When AlP (F-43m) is measured, the band gap is 2.45 eV (zincblende, 298 K, indirect). Calculations on zinc-blende AlP [F-43m] with GW (G0W0 from PBE) yield a calculated band gap of 2.31 eV. Experiment gives AgInTe2 (I-42d) a formation enthalpy of -115.1 kJ/mol (powder, 298 K, solid-state EMF at 420-489 K). Calculations on silver indium ditelluride (AgInTe$_{2}$) [I$\bar{4}$2d] with vdW-DF-C09 yield a formation energy of -0.14 eV/atom. Calculations on Ga$_{2}$AlBN$_{4}$ [P$\bar{4}$2m] with rev-vdW-DF2 yield a mean electron effective mass of 0.29 m_e. In the lab, NaInS2 (R-3m) shows a band gap of 2.3 eV. With PBE0@PBE, we obtain for sodium indium sulfide (NaInS$_{2}$) [R$\bar{3}$m] a calculated band gap of 3.51 eV. With PBEsol, we obtain for ScInN2 [P4/mmm] (-3% biaxial strain in the (001) plane) a volume of 11.5 Å³/atom. In the lab, CsH (Fm-3m) shows a volume of 32.40 Å³/atom (diffraction). Calculations on rock-salt caesium hydride with LDA yield a volume of 30.8 Å³/atom. Calculations on magnesium germanium nitride (MgGeN$_{2}$) [R$\bar{3}$m] (ε = +1.6% along [0001], all other strain components zero) with PET-OMAD-S (machine-learned potential) yield an energy relative to the unstrained cell of 3.329 meV/atom and a uniaxial stress, positive in tension of 7.031 GPa. With PBEsol, we obtain for MgZn2SSe2 [I-4m2] a static dielectric constant of 8.9.